crystal & space group & experiment & theory & remark & highest optical phonon frequency at Γ [1/cm] \\
\hline
RuGaCa$_{2}$O$_{6}$ & No. 14 & - & r²SCAN & without LO-TO splitting & 761 \\
ZrNiTeO$_{6}$ & No. 163 & - & r2SCAN+U & without LO-TO splitting & 691 \\
gadolinium zirconate & No. 12 & - & r²SCAN & without LO-TO splitting & 816 \\
SrInMoF6 & P-31c & - & r2SCAN+U & has imaginary modes; without LO-TO splitting & 489 \\
vanadium(II) bromide & No. 164 & - & r2SCAN+U+rVV10 & without LO-TO splitting & 258 \\
La$_{3}$SiO$_{2}$N$_{3}$ & No. 42 & - & r²SCAN & without LO-TO splitting & 850 \\
A-type thulium oxyorthosilicate & - & - & r²SCAN & without LO-TO splitting & 1033 \\
Cu$_{2}$CaGeS$_{4}$ & No. 121 & - & r²SCAN & without LO-TO splitting & 393 \\
NiMg$_{14}$CuO$_{16}$ & No. 123 & - & r2SCAN+U & without LO-TO splitting & 626 \\
powellite (calcium molybdate) & - & highest zone-centre phonon 877 cm⁻¹ (Raman spectroscopy) & r²SCAN & without LO-TO splitting & 895 \\
Sr$_{2}$BaO$_{3}$ & No. 164 & - & r²SCAN & without LO-TO splitting & 433 \\
Cr$_{3}$B$_{4}$ & No. 71 & - & r²SCAN & without LO-TO splitting & 928 \\
AsP$_{5}$ & No. 8 & - & r2SCAN+rVV10 & without LO-TO splitting & 478 \\
Sr2SnGeSe4 & P2/m & - & r2SCAN+rVV10 & has imaginary modes; without LO-TO splitting & 168 \\
beta-SnS & Cmcm & - & r2SCAN+rVV10 & has imaginary modes; without LO-TO splitting & 252 \\
SnGeMoO$_{6}$ & No. 102 & - & r²SCAN & without LO-TO splitting & 780 \\